Simulation summary

- TiV3Mn4 (C2/m, #12): PET-OMat-S (machine-learned potential) ΔE_f -0.3 eV atom⁻¹
- Sc2SnN3 (P-3m1): DFT-r2SCAN calculated VBM–CBM gap 0.0 eV
- ordered Ta0.5Nb0.5WCo4 (P3m1, #156), under uniaxial strain of -3% in the [1-100] direction: DFT-PBEsol D(E) averaged from about 0.4 eV below to about 0.4 eV above E_F 1.457 states/eV per atom, strain energy 14.32 meV/atom, tension-positive uniaxial stress -12.93 GPa
- SrSb4O6Br2 (I4/mmm, #139), -0.75% (001) biaxial strain: HISS+SOC calculated VBM–CBM gap 1.7 eV
- CaCrF6 (Fm-3m, #225): OFR2 ΔE_f -3.0 eV atom⁻¹
- WIrCoCu (F-43m, #216), pressure: 6 GPa: PBEsol+SOC D(E) averaged from about 0.2 eV below to about 0.2 eV above E_F 0.638 states/eV per atom, largest local spin magnetic moment μ_spin 0.866 μ_B, maximum absolute local orbital moment 0.028 μ_B
- Cu2GeTe3 (Imm2, #44), under uniaxial strain of +0.5% in the [001] direction: DFT-PBEsol mean atomic volume 26 Å3/atom
- Ba2UP2O10 (C2/m, #12): DFT-HSE06 mean atomic volume 16 Å3/atom [experiment: volume 15.35 Å³/atom (293 K, diffraction)]
- Mn3Cr5 (Im-3m): PET-OMat-S (machine-learned potential) bulk modulus 191 GPa
- MgNiZn10 (Imm2): PET-OMat-S (machine-learned potential) bulk modulus 79 GPa
- WMo2VSe8 (P3m1, #156): DFT (LDA) (remark: doubtful: it includes the strain energy of another functional's geometry) ΔE_f -0.6 eV atom⁻¹
- Cs2SnCl2At2 (I4/mmm, #139), pressure: 0.5 GPa: PET-MAD-S 1.6 (machine-learned potential) mean atomic volume 43 Å3/atom
- ordered Cs0.5Rb1.5S (P-4m2, #115): vdW-DF-C09 mean atomic volume 38 Å3/atom
- MnPtAl (P63/mmc, #194): DFT-r2SCAN stiffness matrix element C13 81.77 GPa, stiffness matrix element C33 234.7 GPa, stiffness matrix element C44 35.26 GPa, largest local spin magnetic moment μ_spin 3.929 μ_B, Poisson's ratio (Voigt–Reuss–Hill average) 0.335, speed of sound (longitudinal, polycrystalline) 4.742 km s⁻¹
- ScAu2Ga7 (I4/mmm): DFT-r2SCAN volumetric mass density 8.471 g/cm3, average nearest-neighbor distance 2.669 angstrom, cell parameter a 4.323 angstrom, c-axis length 19.44 angstrom, avg. NN distance at the Au site (8 neighbors) 2.624 angstrom
- LiGeP (P63mc, #186): DFT-PBEsol ΔE_f -0.3 eV atom⁻¹